We ran DFT (r2SCAN) on CsScSiO4 in No. 216 and found that its V/N is 20.2 Å³/atom. We ran DFT-PBE on Li2MgGa in F-43m and found that its V/N is 17.4 Å³/atom. We ran hybrid DFT (HSE06) on Ca2NCl in No. 166 and found that its V/N is 19.1 Å³/atom. We ran DFT (r2SCAN) on CeAl8 in No. 139 and found that its V/N is 18.5 Å³/atom. When Pb5Ta2O8I4 in No. 1 is calculated with r2SCAN+rVV10, the V/N is 22.6 Å³/atom. When MnPO4 in No. 63 is calculated with DFT-PBE, the V/N is 11.2 Å³/atom. When Ba2SbCl in No. 225 is calculated with r2SCAN+rVV10, the V/N is 34.5 Å³/atom. When MnRhIr2Si2 in No. 11 is calculated with DFT (r2SCAN), the V/N is 13.9 Å³/atom. When Ag3BO3-I in No. 155 is calculated with DFT-PBE, the V/N is 14.0 Å³/atom. When Ag3BO3 (R32) is measured, the volume is 13.59 Å³/atom (diffraction). We ran DFT (r2SCAN) on K2BaAg2(CN)4 in I-4m2 and found that its V/N is 23.0 Å³/atom. When Cs2O in No. 97 is calculated with DFT-PBE, the V/N is 31.5 Å³/atom. Measurements on Cs2O (R-3m) find a volume of 33.10 Å³/atom (diffraction). We ran vdW-DF3-opt2 on RaBiO2Br in C2/m and found that its V/N is 24.2 Å³/atom.